Computed values

| Compound | Space group | System | Functional | Remark | Result | experimental value |
|---|---|---|---|---|---|---|
| hexagonal Mg$_3$CdO$_4$ | P-6m2 | - | r²SCAN | doubtful | directionally averaged hole effective mass (harmonic mean) 1.084 m_0 | - |
| HgCd3Te4 | I-42m | - | HSE | - | calculated E$_g$ 1.09 eV | Cd0.75Hg0.25Te (alloy, F-43m): optical gap = 1.15 eV (film, electrodeposited as x = 0.72, annealed at 300 C with Hg loss, optical absorption) |
| tetragonal LaCuZnGa$_2$ | I-4m2 | - | PET-OMat-S (machine-learned potential) | - | c$_{44}$ 43.34 GPa; polycrystalline Poisson's ratio ν (Hill average) 0.276; longitudinal sound speed in the polycrystalline material 4.283 km/s; polycrystalline transverse sound velocity 2.383 km/s; Θ$_D$ (elastic) 294.5 K | - |
| hexagonal MgRh$_6$Si$_4$ | P-6m2 | - | SOGGA | - | DOS near E$_F$ (about ±0.4 eV) 0.370 states/eV per atom | - |
| monoclinic InAl$_3$Sb$_2$As$_2$ | Cm | -1.6% biaxial strain in the (010) plane | r²SCAN | - | wavenumber of the lowest-lying optical phonon at the Brillouin zone centre (negative if imaginary) 40.94 cm^-1 | - |
| LiAgCaPbBr6 | R3 | - | TASK | - | conduction-band effective mass 1.83 m_0 | - |
| trigonal ordered Rb0.5K2.5P | P3m1 | -0.75% (0001) biaxial strain | r²SCAN | - | cell volume per atom 35.4 Å3/atom | - |
| orthorhombic Ti$_2$VSi$_3$ | Amm2 | - | mBEEF | - | cell volume per atom 13.8 Å3/atom | - |
| trigonal BaCu$_2$GeS$_4$ | P3$_1$21 | at 3 GPa | r²SCAN | - | cell volume per atom 20.7 Å3/atom | BaCu2GeS4 (P31) at ambient pressure: volume = 21.65 Å³/atom (diffraction) |
| monoclinic MgAgScTe$_3$ | Cm | - | GGA-PBEsol | - | Voigt–Reuss–Hill shear modulus 7.16 GPa; VRH Young's modulus 20.31 GPa; polycrystalline Poisson's ratio ν (Hill average) 0.418; longitudinal sound speed in the polycrystalline material 3.285 km/s; polycrystalline transverse sound velocity 1.235 km/s | - |
| monoclinic TiP$_4$ | C2/m | - | r²SCAN | - | ρ$_{calc}$ 3.352 g/cm^3; mean nearest-neighbour distance 2.253 Å; cell length a 10.14 Å; length of lattice vector b 3.330 Å; length of lattice vector c 5.296 Å; β (conventional cell) 107.9 ° | - |
| tetragonal CoPdP | P4/nmm | - | PBEsol+DMFT | - | largest paramagnetic-state d-shell local moment at long times 0.051 μB; largest instantaneous d-shell magnetic moment 1.352 μB; quasi-particle mass in units of the bare band mass 1.180 | - |